Calculated properties

Task: estimate the r2SCAN+rVV10 result for Al2 Ba1 (Fd-3m).
Answer: ρ_calc 4.18 g/cc, decomposition energy ΔE_d (compound minus competing phases) 48 meV/atom, cohesive energy 3.50 eV atom⁻¹ and density of states at the Fermi level 0.52 per eV per atom

Task: estimate the HSE06 result for Mo1 O6 Rh2 (P2).
Answer: calculated E_g 0.93 eV

Q: What does HSE06 give for Cs2 Pd3 Te4 (Fmmm)?
A: The calculated smallest valence-to-conduction band separation at the same k-point is 1.49 eV.

Task: estimate the HSE06 result for NaFe2As2 (I4/mmm).
Answer: calculated E_g 0.29 eV

Task: estimate the r2SCAN result for UFeSi2 (P21/m).
Answer: ρ_calc 9.00 g/cc, cohesive energy 5.31 eV atom⁻¹ and density of states at the Fermi level 0.22 per eV per atom

Task: estimate the G₀W₀@r2SCAN result for F1 Lu1 Te1 (Pnma) (start: r²SCAN).
Answer: minimum direct gap from r²SCAN-based G₀W₀ 3.51 eV and difference between the direct and fundamental band gaps (G0W0 from r2SCAN) 0.31 eV

Q: What does r2SCAN give for Ni2 Sn1 Tm1 (Fm-3m)?
A: The formation energy is -0.49 eV atom⁻¹.

Task: estimate the r2SCAN+rVV10 result for Cd1 Hg1 Te2 (Pmn21).
Answer: atomic volume 33.4 A^3/atom

Measurements on O6 Sr2 Te1 Zn1 (C2/m) find a band gap of 4.14 eV (powder, 298 K, diffuse reflectance).
Task: estimate the r2SCAN result for O6 Sr2 Te1 Zn1 (Fm-3m).
Answer: calculated E_g 2.13 eV

Task: estimate the r2SCAN+rVV10 result for Lu2 Sn1 Te4 (C2/m).
Answer: magnetic moment 0.00 μB/atom

Q: What does r2SCAN+U+rVV10 give for CoBr2·2H2O (C2/m)?
A: The formation energy is -0.96 eV atom⁻¹.

Q: What does r2SCAN give for Li3 O8 Rh4 (R-3m)?
A: The atomic volume is 10.2 A^3/atom.